DFT results

When an isolated sheet of GeSSe is calculated with PW91 (remark: doubtful: the gap is so narrow that the bands may be crossed or inverted), the computed VBM–CBM gap is 0.12 eV.
When trigonal TiVI6 (space group P-31m, no. 162) is calculated with PBE, the magnetization M is 0.31 Bohr magnetons per atom.
We ran PET-OMAD-S (machine-learned potential) on fluorite-type PtIn2 and found that its atomic volume is 21.6 Å3/atom. As measured, PtIn2 (Fm-3m) has a volume of 21.37 Å³/atom (diffraction).
We ran revPBE on tetragonal NaYGe2O6 (space group P4/mmm, no. 123) (at 16 GPa) and found that its CBM effective mass is 0.26 m₀.
When cubic GeNiSi (space group F-43m, no. 216) is calculated with PBE (remark: without LO-TO splitting), the highest phonon wavenumber at q = 0 (without LO–TO splitting) is 256 1/cm.
We ran LDA on rhombohedral LaBi2FeO6 (space group R3, no. 146) (at 15 GPa) and found that its magnetization M is 0.50 Bohr magnetons per atom.
We ran PET-OMAD-S (machine-learned potential) on tetragonal WCu (space group P4/mmm, no. 123) and found that its lowest q = 0 optical phonon frequency ν_opt (minus sign if imaginary) is 147.5 1/cm.
We ran rev-vdW-DF2 on tetragonal SnCdS2 (space group P4mm, no. 99) (at 0.5 GPa) and found that its Fermi-surface average of vF is 3.861 10⁵ m/s.
When gamma-VH2 is calculated with CHGNet 0.3.0 (machine-learned potential), the lowest q = 0 optical phonon frequency ν_opt (minus sign if imaginary) is 861.0 1/cm.
When orthorhombic ScF3 (space group Pnma, no. 62) is calculated with PBE (remark: doubtful), the hole effective mass mh* harmonically averaged over directions is 3.652 m₀.
We ran PBEsol on tetragonal Y2Zr2O5Se2 (space group I4/mmm, no. 139) (at 4 GPa) and found that its total (electronic + ionic) dielectric constant is 16.1.
When cubic Pb2HfTiO6 (space group Fm-3m, no. 225) (+2% biaxial strain in the (001) plane) is calculated with r2SCANh, the computed direct band gap is 3.574 eV.
When anduoite (RuAs2) (+1.5% uniaxial strain along [010]) is calculated with PBEsol (remark: without LO-TO splitting), the highest phonon wavenumber at q = 0 (without LO–TO splitting) is 299 1/cm.
We ran LDA on tetragonal TaO2H (space group P4/mmm, no. 123) (remark: doubtful: it includes the strain energy of another functional's geometry) and found that its formation energy per atom is -2.05 eV atom⁻¹.
When cotunnite (PbCl2) (+1.6% uniaxial strain along [100]) is calculated with r2SCAN, the ΔE vs. the undeformed cell is 0.581 meV atom⁻¹ and the uniaxial tensile stress (negative in compression) is 0.436 GPa.
We ran GFN1-xTB (tight binding) on rhombohedral Ge7Sn5 (space group R3, no. 146) and found that its lowest q = 0 optical phonon frequency ν_opt (minus sign if imaginary) is 39.22 1/cm.